Computed values

revTPSS run on Rh2O3 in R-3c finished: volume per atom = 10.6 Å³/atom
BLYP run on hexagonal EuAuSb in P63/mmc finished: magnetic moment per atom = 2.33 Bohr magnetons per atom; vs lab value: saturation moment per atom 2.273 μB (single crystal, in a saturating field, in the basal plane, Isothermal magnetization at 2 K)
OFR2 run on rock-salt ZrC in Fm-3m finished: volume per atom = 13.0 Å³/atom; vs lab value: volume 12.98 Å³/atom (298 K, diffraction)
r²SCAN+rVV10 run on sulvanite-type Cu3NbS4 finished: E_f = -0.69 eV atom⁻¹